Computed values

Formula; Symmetry; Case; experiment; Method; Remark; Total magnetic moment per atom [μB/atom]
TiCrCo2Sb2; R3m; -; -; vdW-DF; -; 0.33
Li2CoMn3O8; R3m; under biaxial strain of +1% in the (0001) plane, other dimensions fixed; -; PBEsol; -; 0.43
YCo5; P6/mmm; -1.5% biaxial strain in the (0001) plane; YCo5 (P6/mmm): net moment = 1.4 μB/atom (at 4 K, by SQUID magnetometry, on a single crystal); LDA; -; 1.08
Bi2CoAlO6; Pmm2; -; -; LDA+U; not the ground state; 0.40
NbCrP; Pnma; -; -; LAK; -; 0.65
FeRu; Pm-3m; -; -; LDA; not the ground state; 1.29
Fe2CoNi; P4/mmm; +0.5% biaxial strain in the (001) plane; -; LDA; -; 1.93
Ta3Mn3Sb2; Pmm2; under biaxial strain of +2.4% in the (010) plane, other dimensions fixed; -; PBE; -; 0.74
InVSe4; P3m1; spins ferromagnetic; -; PBE+D3(BJ); -; 0.15
EuCu5InAl6; Imm2; -; -; PBE+U; -; 0.00
GeMn2O4; Fd-3m; -; -; PBEsol; not the ground state; 1.40
TiVO4; I-4m2; relaxed from F222; -; HSE03; -; 0.17
Ba4Cr6MoO16; Fmm2; -; -; r²SCAN; -; 0.00
TiTaCo8Cu2; R3m; -; -; r²SCAN; doubtful; 0.86
half-Heusler HoPtSb; -; -; -; r²SCAN; -; 1.26
TiVFe2; P4/mmm; +3.6% [001] uniaxial strain; -; PBEsol; -; 0.18
MoReS3Se; P3m1; +3.6% biaxial strain in the (0001) plane, other dimensions held; -; PBE+D3(BJ); -; 0.05
L12 Fe3Ge; -; -; saturation moment per atom = 1.65 μB (cubic); r²SCAN; -; 1.96
AuMn; Pm-3m; -; -; LDA; not the ground state; 1.94
cubic perovskite potassium manganese fluoride; Pm-3m; AFM stacking of FM (111) layers; -; PBE; -; 0.00
alpha-MnTe; P63/mmc; +0.8% biaxial strain in the (0001) plane; -; HSE06; -; 0.00
cobalt (Co); Fd-3m; -; Co (fcc): saturation moment per atom = 1.75 μB (extrapolated from high-temperature measurements on pure Co, magnetization); r²SCAN; -; 1.85
Fe3Co4Ni2Si3; P-3m1; -; -; r2SCAN+rVV10; -; 1.28
Mn2Cu3ZnF12; Cmmm; -; -; r²SCAN; -; 0.72
Co5Cu; P-6m2; under biaxial strain of +3% in the (0001) plane, other dimensions fixed; -; PBE; -; 1.36
Li3MnGe4; P-1; -; -; PBE; -; 0.00
Fe2PtPd; Pmmm; -; -; rSCAN; -; 1.74
MnNbC2; Amm2; -; -; PBEsol; -; 0.22
Cu2CdSnO4; P-3m1; +1.5% (0001) biaxial strain; -; PBEsol; -; 0.08
Gd2VC4; Ibam; -; -; PBE+U; -; 1.84
Mn3Ga; Pm-3n; +1% [111] uniaxial strain; unstrained Mn3Ga (D0_22, I4/mmm): saturation moment per atom = 0.1 μB; revPBE; -; 0.65
TiVTe4; -; 2D slab; -; PBEsol; -; 0.19